At the PET-OMAD-S (machine-learned potential) level, Tl2InSbS4 (P-42m, #111) shows a formation energy per atom of -0.21 eV/atom.
At the DFT-PBE level, NaAg3Li4S4 (P-43m, #215) shows a formation energy per atom of -0.79 eV/atom.
According to DFT-PBEsol, tetragonal BaTiO3 (P4mm, #99) has a mean atomic volume of 12.7 Å^3/atom. When it is measured, the volume is 12.81 Å³/atom (298 K, diffraction).
According to DFT-PBEsol, HfWTi2Si4 (Pm) (+1.6% uniaxial strain along [100], other dimensions held) has an average DOS within approximately ±0.2 eV of the Fermi level of 0.559 states/eV per atom, a strain-induced change in total energy of 3.562 meV/atom and a uniaxial stress (tension positive) of 5.123 GPa.
At the DFT-PBEsol level, ordered Zr0.5Ti0.5H (Pmmm, #47) (+2% uniaxial strain along [010]) shows a mean atomic volume of 11.3 Å^3/atom.
At the DFT-PBEsol level, Fe3Co6InAl2 (Immm, #71) (-3.6% biaxial strain in the (001) plane, other dimensions held) shows an average DOS within approximately ±0.4 eV of the Fermi level of 0.510 states/eV per atom, a near-EF spin polarization of -15.42 %, a largest on-site spin moment of 2.669 μ_B and a ⟨σ∥⟩ (tension positive) of -21.41 GPa.
At the PET-OMAD-S (machine-learned potential) level, ordered CdS0.5Se0.5 (R3m, #160) (+2% biaxial strain in the (0001) plane) shows a mean atomic volume of 27.0 Å^3/atom.
According to DFT-r2SCAN, MnZnO3 (R32, #155) (-1.5% biaxial strain in the (0001) plane) has a largest on-site spin moment of 2.410 μ_B.